Simulation summary

Compound  Space group  Case  Method  Remark  Volume [Å³/atom]  observed
OZr3  P6322, #182  -1% biaxial strain in the (0001) plane  SevenNet-l3i5 (machine-learned potential)  -  18.0  unstrained OZr3 (R-3c): volume 17.83 Å³/atom (diffraction)
LaP2Pt2Sr  P-3m1, #164  +1% biaxial strain in the (0001) plane  r²SCAN  -  21.9  -
CSe2  P42/mnm, #136  at 1 GPa  PET-OMat-S+D3(BJ) (machine-learned potential)  doubtful: it relaxed to a cell whose proportions differ from the given one's by over 8%  27.1  -
TlBi2  P6/mmm  -  GGA-PBEsol  -  30.6  -
InTa7  Cmmm, #65  at 3 GPa  GGA-PBEsol  -  17.7  -
Ga3In3PSb5  Pm, #6  +1.6% uniaxial strain along [001]  r²SCAN  -  30.6  -
AlNiSn  I4mm, #107  -  GGA-PBEsol  -  16.7  -
C6H12Te2  P-1, #2  -  HSE06+D3  -  11.8  -
Nb11W  Immm, #71  +1.5% uniaxial strain along [010]  r²SCAN  -  17.8  -
AlBi5Hg2  Cm, #8  -  GGA-PBEsol  -  27.8  -
Cu4GeHg2S4Se4Si  P1, #1  -  r²SCAN  -  21.2  -
Gd3Pb7  Cmmm  -  GGA-PBEsol  -  27.8  -
Ta2WFe  P4/mmm  spins alternating (001) planes  GGA-PBEsol  -  15.3  -
CuSiTi  P63/mmc, #194  -  HSE06  -  13.6  -
ClCs2I3Pb  Immm, #71  -  HSE06  -  50.5  -
GeInTe2  Imma, #74  -  PET-MAD-S 1.6 (machine-learned potential)  -  28.5  -
Ge2IrLaMg  I-4m2, #119  +1.2% uniaxial strain along [001]  GGA-PBEsol  -  19.3  -
Ge3La2PdRh2  Amm2, #38  -  r²SCAN  -  20.1  -
ZrTa5B6  C2/m  +1% biaxial strain in the (001) plane  PET-MAD-S 1.6 (machine-learned potential)  -  12.7  -
Pd3Ag2Sb  Cmmm  -  PET-OMat-S (machine-learned potential)  -  17.1  -
AgBaGaMg  R3m, #160  -  CHGNet 0.3.0 (machine-learned potential)  -  28.5  -
LaV2O6  C2/m  -  PET-OMat-S (machine-learned potential)  -  16.2  -
LuNi4Ga2Al  R-3m  -  HISS  -  13.7  -
Y2ZnIn  P4/mmm  -  PET-MAD-S 1.6 (machine-learned potential)  -  24.6  -